| compound | symmetry | system | method | remark | result | experimental value |
|---|---|---|---|---|---|---|
| Ni2AlAs | Pmc21 | -2% biaxial strain in the (010) plane | GGA-PBE | - | longest Al–X distance (X = first-shell neighbor) 2.534 Å; perpendicular strain ε<sub>⊥</sub> along the (010) normal 2.753 % | - |
| MnMoP<sub>2</sub> | P-6m2 | at 3 GPa | DFT-LDA | - | net magnetic moment μ 0.0 μB per atom | - |
| NaBiS<sub>2</sub> | R-3m | - | GGA-PBEsol | - | CBM effective mass 0.23 m₀ | - |
| Ni<sub>4</sub>SiPd<sub>3</sub> | Pm | no spin | r²SCAN | - | DOS near E<sub>F</sub> (about ±0.2 eV) 1.207 states/eV per atom | - |
| MgCdIn<sub>4</sub>Se<sub>8</sub> | F-43m | - | HSE06@PBE | - | calculated lowest direct band-gap energy E<sub>dir</sub> 1.299 eV | - |
| Rb<sub>4</sub>PCl | P-6m2 | at 0.5 GPa | revPBE | - | atomic volume 39 Å³/atom | - |
| CuAl<sub>2</sub> | I4/mmm | - | r²SCAN | - | DOS near E<sub>F</sub> (about ±0.2 eV) 0.366 states/eV per atom; Voigt–Reuss–Hill shear modulus 26.90 GPa; modulus of elasticity (Hill average) 74.66 GPa; elastic stiffness constant C<sub>11</sub> 147.6 GPa; elastic stiffness constant C<sub>12</sub> 106.3 GPa; elastic stiffness constant C<sub>13</sub> 82.33 GPa | CuAl2 (I4/mcm): shear modulus 41.4 GPa (4.2 K, ultrasonic pulse-echo); CuAl2 (theta phase, I4/mcm): Young's modulus 109.9 GPa (4.2 K, pulse-echo-overlap ultrasound) |
| Mg<sub>2</sub>CdZnO<sub>4</sub> | P3m1 | - | GGA-PBEsol | - | elastic stiffness constant C<sub>13</sub> 92.33 GPa; elastic stiffness constant C<sub>33</sub> 188.0 GPa; elastic stiffness constant C<sub>44</sub> 29.97 GPa | - |
| MgSiN<sub>2</sub> | R3m | - | PBEsol0 | - | calculated lowest direct band-gap energy E<sub>dir</sub> 3.418 eV | MgSiN2 (Pna21): smallest direct gap 6.35 eV (film, optical transmittance) |
| ThPd2Ge2 | I4/mmm | - | GGA-PBEsol | - | DOS near E<sub>F</sub> (about ±0.2 eV) 0.448 states/eV per atom | - |
| InSbSeTe<sub>2</sub> | - | nanosheet, on the lattice of BiSbSeTe2 | HSE | - | calculated E<sub>gap</sub> 1.1 eV | - |
| WReO<sub>6</sub> | P4/mmm | - | PET-OMat-S (machine-learned potential) | - | incompressibility 226 GPa | - |
| Ba<sub>2</sub>ZrSnO<sub>6</sub> | P4/mmm | -2.4% biaxial strain in the (001) plane | DFT-LDA | doubtful | reciprocal of the direction-averaged inverse hole effective mass 1.361 m₀ | - |
| Ge<sub>2</sub>Sb<sub>2</sub>Se<sub>2</sub>Te<sub>3</sub> | Cm | +1.5% biaxial strain in the (100) plane | r²SCAN | - | atomic volume 31 Å³/atom | - |
| Ba<sub>2</sub>PbSnO<sub>6</sub> | P4/mmm | - | r²SCAN | - | volumetric mass density 7.718 g cm⁻³; average nearest-neighbour interatomic distance 2.256 Å; lattice parameter a 5.963 Å; lattice parameter c 4.215 Å; mean distance d<sub>avg</sub> of the 6 nearest atoms from the Pb site 2.144 Å | - |
| V<sub>3</sub>C<sub>2</sub>F | P-4m2 | - | r²SCAN | - | calculated E<sub>gap</sub> 0.0 eV | - |